{"formula": "ScAlN2", "sg": "P-4m2", "case": "+1% biaxial strain in the (001) plane", "xc": "DFT (LDA)", "energy relative to the unstrained cell [meV/atom]": 1.347, "mean in-plane stress, positive in tension [GPa]": 1.762}
{"formula": "AlB2-type YB2", "xc": "DFT-PBEsol", "volume [Å³/atom]": 12, "expt.": "volume 11.98 Å³/atom (diffraction)"}